Computed values

We ran r2SCAN+rVV10 on monoclinic La<sub>2</sub>YRhO<sub>6</sub> (#7) and found that its volume is 13.7 Å³/atom.
We ran r²SCAN on rhombohedral Ti<sub>12</sub>W<sub>16</sub>C<sub>19</sub> (#160) and found that its volume is 11.4 Å³/atom.
We ran r²SCAN on Ti2W10Re3Mn (R-3m) and found that its volume is 15.4 Å³/atom.
When orthorhombic Ge<sub>2</sub>ON<sub>2</sub> (#51) is calculated with r²SCAN, the volume is 14.2 Å³/atom. Measurements on Ge2ON2 (Cmc21) find a volume of 13.68 Å³/atom (diffraction).
We ran r²SCAN on monoclinic Zr<sub>2</sub>GeN<sub>4</sub> (#10) and found that its volume is 12.8 Å³/atom.
When tetragonal Mg<sub>2</sub>WFe (#129) is calculated with r²SCAN, the volume is 18.2 Å³/atom.
We ran r²SCAN on tetragonal BaCu<sub>4</sub>O<sub>5</sub> (#139) and found that its volume is 14.3 Å³/atom.
We ran r2SCAN+U on triclinic Mn<sub>7</sub>Fe<sub>16</sub>O<sub>32</sub> (#2) and found that its volume is 11.1 Å³/atom.